Computed values

With r2SCANh, we obtain for SnP2S6 (R3) a volume per atom of 23.9 Å³ per atom.
Calculations on hexagonal yttrium indate (P6_3cm) with HSE06+D3 yield a volume per atom of 13.6 Å³ per atom. Experimentally, YInO3 (P63cm) has a volume of 13.86 Å³/atom (diffraction).
With B3LYP, we obtain for D-type dierbium trisulfide a volume per atom of 24.1 Å³ per atom. As measured, Er2S3 (P21/m) has a volume of 22.95 Å³/atom (diffraction).
With optB88-vdW, we obtain for SbSBr (antimony sulfide bromide) (Pnma) a volume per atom of 27.4 Å³ per atom. Measurements on it find a volume of 26.01 Å³/atom (diffraction).
Calculations on green phase BaSm2CuO5 with r2SCAN+D3 yield a volume per atom of 14.3 Å³ per atom. As measured, it has a volume of 14.42 Å³/atom (diffraction).
With rVV10, we obtain for CsTi3Bi5 (P6/mmm) a volume per atom of 31.2 Å³ per atom.
With DFT-HSE06, we obtain for KBO2 (R-3c) a volume per atom of 14.4 Å³ per atom. As measured, it has a volume of 14.37 Å³/atom (diffraction).
Calculations on Sr3Cr2O8 (R-3m) with PBE0 yield a volume per atom of 13.9 Å³ per atom. When it is measured, the volume is 13.89 Å³/atom (diffraction).
With vdW-DF2, we obtain for WB4 (tungsten tetraboride) (P6_3/mmc) a volume per atom of 8.6 Å³ per atom.
With OFR2, we obtain for wurtzite ZnS (P63mc) a volume per atom of 19.3 Å³ per atom. In experiments on it, the volume is 19.81 Å³/atom (diffraction).
Calculations on orthorhombic silicon(IV) selenide with RPBE (remark: it relaxed far from the starting structure) yield a volume per atom of 48.0 Å³ per atom. When SiSe2 (Ibam) is measured, the volume is 28.25 Å³/atom (diffraction).
Calculations on geikielite (magnesium titanium trioxide) with AM05 yield a volume per atom of 10.2 Å³ per atom. Experimentally, it has a volume of 10.25 Å³/atom (diffraction).
Calculations on YAP (yttrium monoaluminate) with rVV10 yield a volume per atom of 10.6 Å³ per atom. In the lab, YAlO3 (P63/mmc) shows a volume of 12.34 Å³/atom (diffraction).
With r2SCAN-L, we obtain for PtSe2 (P-3m1) a volume per atom of 23.3 Å³ per atom. When it is measured, the volume is 20.18 Å³/atom (diffraction).
Calculations on CsDyZnTe3 (Cmcm) with PBE0 yield a volume per atom of 37.1 Å³ per atom. When CsDyZnTe3 (Cmcm) is measured, the volume is 35.46 Å³/atom (153 K, diffraction).
Calculations on ilmenite FeTiO3 (R-3) with r2SCAN+D4 yield a volume per atom of 10.2 Å³ per atom. As measured, it has a volume of 10.53 Å³/atom (diffraction).
With r2SCAN+D4, we obtain for Eu2ZnGe2OS6 (P-421m) a volume per atom of 22.2 Å³ per atom.
With AM05, we obtain for alpha-potassium acid fluoride a volume per atom of 14.0 Å³ per atom. Measurements on KHF2 (I4/mcm) find a volume of 13.68 Å³/atom (diffraction).
Calculations on orthorhombic perovskite scandium orthoaluminate with revTPSS yield a volume per atom of 9.4 Å³ per atom. In experiments on it, the volume is 9.30 Å³/atom (diffraction).
With DFT-HSE06, we obtain for Al2Mo3O12 (aluminium molybdate) (P2_1/c) a volume per atom of 15.4 Å³ per atom.
With r2SCAN0, we obtain for La2ZrS5 (Pnma) a volume per atom of 22.1 Å³ per atom. Experimentally, La2ZrS5 (Pnma) has a volume of 21.71 Å³/atom (100 K, diffraction).
With vdW-DF-cx, we obtain for B11 TiAu (P4/nmm) a volume per atom of 16.5 Å³ per atom. As measured, TiAu (Pm-3m) has a volume of 17.23 Å³/atom (diffraction).
Calculations on CdMoTeO6 (cadmium telluromolybdate) (P-42_1m) with r2SCAN+D4 yield a volume per atom of 14.0 Å³ per atom. Experimentally, it has a volume of 14.07 Å³/atom (293 K, diffraction).
Calculations on HoPt3 (Pm-3m) with DFT-PBE yield a volume per atom of 17.3 Å³ per atom. Experimentally, HoPt3 (Pm-3m) has a volume of 16.71 Å³/atom (diffraction).
With DFT-HSE06, we obtain for CsCl-type YRh a volume per atom of 19.8 Å³ per atom. Experimentally, YRh (Pm-3m) has a volume of 19.77 Å³/atom (diffraction).
With DFT-PBEsol, we obtain for K2Hg3Sn2S8 (Aea2) a volume per atom of 27.3 Å³ per atom. As measured, it has a volume of 27.20 Å³/atom (293 K, diffraction).
With DFT-HSE06, we obtain for Na2In2SiS6 (Cc) a volume per atom of 25.6 Å³ per atom. When it is measured, the volume is 24.43 Å³/atom (293 K, diffraction).
Calculations on lacunar spinel GaV4Se8 (F-43m) with vdW-DF2 yield a volume per atom of 22.8 Å³ per atom. As measured, GaV4Se8 (F-43m) has a volume of 20.02 Å³/atom (diffraction).
Calculations on blythite (Mn5Si3O12) with DFT-PBEsol yield a volume per atom of 10.2 Å³ per atom. In experiments on Mn5Si3O12 (Ia-3d), the volume is 10.40 Å³/atom (diffraction).
Calculations on B19 TiPd with OFR2 yield a volume per atom of 15.2 Å³ per atom. In the lab, TiPd (Pm-3m) shows a volume of 16.08 Å³/atom (diffraction).
Calculations on orthorhombic disilver sulfate with DFT-r2SCAN yield a volume per atom of 13.7 Å³ per atom. Experimentally, it has a volume of 13.40 Å³/atom (diffraction).
With DFT-PBE, we obtain for OsO2 (P42/mnm) a volume per atom of 10.9 Å³ per atom. In the lab, it shows a volume of 10.75 Å³/atom (diffraction).